Simulation summary

Formula; Space group; Case; experiment; Method; Remark; Computed band gap [eV]
nickel tungsten oxide (NiWO4); P2/c, No. 13; -; optical gap 3.0 eV (from a Tauc plot that assumes an indirect gap, at room temperature, by optical absorption, on a platelet of compacted powder); r²SCAN+SOC; not the ground state; 1.79
rubidium indium oxide (RbInO2); R-3m, No. 166; in the unit cell of KInO2; -; DFT-HSE06; -; 4.01